Computed values

LAK predicts that WSb2 (Pnnm) has a calculated bandgap of 0.00 eV. DFT-LDA gives AuIn₂ (Fm3̄m, No. 225) ((110) plane strained biaxially by +3%, remaining dimensions unchanged) a mean density of states in a window of roughly ±0.2 eV centred on EF of 0.344 states/eV per atom, a Fermi-surface average of vF of 11.58 10⁵ m/s and a mean biaxial stress (tension positive) of 4.393 GPa. PET-MAD-S 1.6 (machine-learned potential) gives Ga₄AlN₂As₃ (R3m, No. 160) (-1% (0001) biaxial strain) a volume of 17.4 Å^3/atom. DFT (r2SCAN) predicts that W₃MoS₈ (Imm2, No. 44) ((010) plane strained biaxially by -3%, remaining dimensions unchanged) has a calculated min. direct gap of 1.571 eV. In experiments on Mo0.25W0.75S2 (alloy, P63/mmc), the band gap is 2.27 eV (1 layer, 300 K, scanning tunnelling spectroscopy). DFT (PBEsol) gives Ca₂IrZnC (P4/mmm, No. 123) (P = 20 GPa) a volume of 16.1 Å^3/atom. DFT (PBEsol) gives Ti₂TaMoC₃ (P1̄, No. 2) (P1̄-ordered, unlike-pair fraction 80%) a ΔHf of -0.69 eV/atom. DFT (PBEsol) predicts that Fe3PtNi4 (Pmmm) (-0.5% uniaxial strain along [100]) has a mean density of states in a window of roughly ±0.2 eV centred on EF of 0.871 states/eV per atom, a DOS spin polarization near EF of -56.98 %, a highest spin moment of any atom of 2.826 Bohr magnetons, an E_strained − E_unstrained of 0.332 meV per atom and a σ (uniaxial, tension positive) of -1.575 GPa. DFT (PBEsol) predicts that SnGeSi₆ (I4̄, No. 82) ((100) plane strained biaxially by +2.4%, remaining dimensions unchanged) has a hole effective mass (harmonic mean over directions) of 0.157 m_e, an E_strained − E_unstrained of 13.96 meV per atom and a mean biaxial stress (tension positive) of 4.095 GPa. AM05 predicts that Ba₂CN₂H₂ (P3̄m1, No. 164) has a bulk elastic modulus of 41 GPa. rev-vdW-DF2 gives WInOBr₄ (C2/m, No. 12) (-4.5% (100) biaxial strain) a maximum first-shell W–neighbour separation r_max of 1.818 Å and an out-of-plane strain normal to (100) of 3.144 %. rigid-ion Morse (force field) predicts that alpha-SrAl₂O₄ (-1.5% (010) biaxial strain) has an E_strained − E_unstrained of 2.455 meV per atom and a mean biaxial stress (tension positive) of -1.979 GPa. DFT-LDA gives KNiGaF₆ (P312, No. 149) (spin spiral, turn angle 120°) a highest spin moment of any atom of 1.622 Bohr magnetons and a total energy relative to the ferromagnetically initialised calculation of -0.856 meV per Ni atom. DFT (r2SCAN) predicts that Sr₂LaWO₆ (C2/m, No. 12) (-1% (001) biaxial strain) has a calculated bandgap of 0.00 eV. DFT (PBEsol) gives CoZr₄N₅ (I4/m, No. 87) (antiferromagnetic order between adjacent (101) planes) a volume of 11.4 Å^3/atom. evGW@r²SCAN gives Rb₂SBr₄ (I4/mmm, No. 139) (under +4.5% shear between [100] and [001]) a calculated bandgap of 5.12 eV. DFT (PBEsol) gives SrPb₅Te₆ (C2/m, No. 12) a ΔHf of -0.58 eV/atom.